Calculated properties

compound; symmetry; functional; remark; volume [Å³ per atom]; experimental value
TiMoS4; Pm; rVV10; -; 18.8; -
K3Cu3As2; R-3m; TM; -; 23.2; -
SrLaFe; Cmcm; r²SCAN; doubtful; 35.5; -
In2Al2PAs3; P3m1; DFT-LDA; -; 24.1; -
P3Cl; Cmc2_1; DFT-LDA; -; 18.9; -
Hf3TiRh2; P4mm; SCAN; -; 17.3; -
MgPtPd2; P4/mmm; HSE12s; -; 15.2; -
HfO2; Pca21; PET-OMAD-S (machine-learned potential); -; 10.9; HfO2 (P21/c): volume = 11.53 Å³/atom (diffraction)